Simulation summary

Compound	Symmetry	Case	Functional	Remark	Top optical phonon [cm-1]	observed
rhombohedral ZnCrF₆	R-3	+2.4% uniaxial strain parallel to [0001]	r²SCAN	without LO-TO splitting	639	-
hexagonal Ta₂Al	P6₃/mmc	-	PET-MAD-S 1.6 (machine-learned potential)	without LO-TO splitting	385	-
monoclinic Y₄GeO₈	C2/m	-	r²SCAN	without LO-TO splitting	761	-
CdHg5S2Se4	P1	-1% biaxial strain in the (001) plane	PBEsol	without LO-TO splitting	269	-
InGaAl2P2Sb2	P2	-1.2% biaxial strain in the (001) plane	PBEsol	without LO-TO splitting	385	-
rhombohedral Cs₃K₂AgSb₂	R-3m	biaxially strained by -3% in the (0001) plane	PET-OMAD-S (machine-learned potential)	without LO-TO splitting	173	-
CaThF6	Fm-3m	-	PBEsol	without LO-TO splitting	570	-
cubic mercury(II) fluoride (HgF₂)	Fm-3m	-	rev-vdW-DF2	without LO-TO splitting	238	-
cubic Sc₂TiAl	Fm-3m	-	PBEsol	without LO-TO splitting	281	-
tetragonal Cu₂NiGeS₄	I-4	-	PBEsol	without LO-TO splitting	345	-
cubic Y₃ScO	Pm-3m	-	HSE06	without LO-TO splitting	296	-
monoclinic BiSb₃STe₅	Pm	-	rVV10	doubtful: differences from other cells or methods may come from unequal k-meshes, smearings or other settings; without LO-TO splitting	165	-
trigonal SrWF₆	P312	-	BEEF-vdW	without LO-TO splitting	591	-
Nb2AuC	P63/mmc	-	PET-OMAD-S (machine-learned potential)	without LO-TO splitting	654	-
tetragonal Rb₂CdF₂I₂	I4/mmm	biaxially strained by -1.5% in the (001) plane	PBEsol	without LO-TO splitting	233	-
monoclinic Ta₅Ru	C2/m	-	r²SCAN	without LO-TO splitting	206	-
HfAg5	P4/mmm	-1% biaxial strain in the (001) plane	HSE06	without LO-TO splitting	156	-
cubic barium aluminum niobate (Ba₂AlNbO₆)	Fm-3m	-	r²SCAN	without LO-TO splitting	761	-
NiO2	P63mc	+1.5% biaxial strain in the (0001) plane, other dimensions held	rVV10	doubtful: it relaxed to a cell whose proportions differ from the given one's by over 8%; without LO-TO splitting	611	-
tetragonal Mg₂YPd₂	I4/mmm	-	PBEsol	without LO-TO splitting	346	-
trigonal ordered W₀.₇₅Mo₀.₂₅S₀.₇₅Se₁.₂₅	P3m1	biaxially strained by +2% in the (0001) plane	PET-OMAD-S+D3(BJ) (machine-learned potential)	without LO-TO splitting	409	-
orthorhombic CaSn₂Se₃	Immm	applied [001]–[010] shear of +2.25%	HSE06	doubtful: the cells may differ in a second way, such as a distortion that only some of them made, so their differences needn't come from the stated change; without LO-TO splitting	183	-
trigonal ordered Mg₀.₅Cd₀.₅S₀.₅Te₀.₅	P3m1	+1% [0001] uniaxial strain, lateral dimensions fixed	PBEsol	without LO-TO splitting	336	-
cubic BaWF₆	Fm-3m	-1% uniaxial strain parallel to [001]	SevenNet-l3i5 (machine-learned potential)	without LO-TO splitting	604	-
rhombohedral strontium uranate (SrUO₄)	R-3m	-	r²SCAN	without LO-TO splitting	688	-
orthorhombic K₂EuCdBiSb	I2₁2₁2₁	-	PBEsol	without LO-TO splitting	143	-
rhombohedral ordered Hg₀.₂Zn₀.₈S₀.₈Se₀.₂	R3m	-	PBEsol	without LO-TO splitting	332	-
cubic zinc telluride (ZnTe)	F-43m	applied [110]–[001] shear of +4.5%	r²SCAN	without LO-TO splitting	180	unstrained ZnTe (F-43m): highest zone-centre phonon 176.8 cm⁻¹ (inelastic neutron scattering at room temperature)
Hf2NbGe	P4/mmm	-	HSE06	without LO-TO splitting	201	-
Nb3As	Pm-3n	-	MACE-MPA-0 (machine-learned potential)	without LO-TO splitting	224	-
Mg2YPt2	I4/mmm	-	HSE06	without LO-TO splitting	358	-
monoclinic ordered In₀.₂₅Ga₀.₇₅P	Pm	external pressure of 1.5 GPa	PBEsol	without LO-TO splitting	388	-